Computed values

Compound, Space group, System, lab value, Theory, Remark, Result
NiPdF6, "R-3, #148", +1.5% shear strain between [0001] and [11-20], -, GGA-PBEsol, -, largest spin moment on one atom 1.546 μB; energy relative to the unstrained cell 0.483 meV/atom; shear stress 0.882 GPa
MnCu2SiSe4, "I-42m, #121", -, -, DFT-LDA, -, largest spin moment on one atom 4.077 μB
CoAgCuBr4, "I-4, #82", +1.5% uniaxial strain along [110], -, r2SCAN meta-GGA, -, "largest spin moment on one atom 2.501 μB; energy relative to the unstrained cell 0.271 meV/atom; uniaxial stress, positive in tension 0.208 GPa"
double perovskite WMnBa2O6, -, -, "ordered moment 4.5 μB (cubic double perovskite, for Mn, 2 K, neutron powder diffraction)", HSE06 hybrid DFT, not the ground state, largest spin moment on one atom 4.432 μB
MoFr2OBr5, "I4mm, #107", on the lattice of Fr2MoOCl5, -, r2SCAN meta-GGA, -, largest spin moment on one atom 0.471 μB
Cu2MnI4, I-42m, on the lattice of Cu2CoI4, -, HISS, -, largest spin moment on one atom 4.672 μB
FeBaAsO6, "P312, #149", on the lattice of BaRuAsO6, -, HSE06 hybrid DFT, -, largest spin moment on one atom 2.913 μB
V2Ba2Se2OF2, "I4/mmm, #139", +0.75% uniaxial strain along [100], -, r2SCAN meta-GGA, not the ground state, "largest spin moment on one atom 2.369 μB; energy relative to the unstrained cell 0.413 meV/atom; uniaxial stress, positive in tension 0.912 GPa"
orthorhombic CuGeO3, -, -1% biaxial strain in the (001) plane, -, PBEsol+SOC, not the ground state, "largest spin moment on one atom 0.610 μB; largest orbital moment on one atom, in size 0.055 μB"
Cd4MnSe2Te3, Imm2, -, -, r2SCAN+rVV10, not the ground state, largest spin moment on one atom 4.552 μB
CsNdO2, R-3m, -, -, PBE0-1/3, -, largest spin moment on one atom 2.854 μB
MoN2F4, "P-1, #2", at 4 GPa, -, r2SCAN+rVV10, -, largest spin moment on one atom 1.199 μB
NaNdSe2, R-3m, -, -, r2SCAN meta-GGA, -, largest spin moment on one atom 2.753 μB
Gd2Si2O7, "C2/m, #12", +1.5% biaxial strain in the (100) plane, -, DD-RSH-CAM, -, largest spin moment on one atom 6.983 μB
Mn2CaP2, "P-3m1, #164", -1.5% uniaxial strain along [0001], "Mn2CaP2 (P-3m1): ordered moment 4.2 μB (for Mn, give or take 0.5, at a low temperature, by neutron diffraction, on a single crystal)", HISS, -, largest spin moment on one atom 4.572 μB
Mn3Mg3Se4Te2, "P3m1, #156", on the lattice of Mg3Zn3Se4Te2, -, r2SCAN meta-GGA, -, largest spin moment on one atom 4.492 μB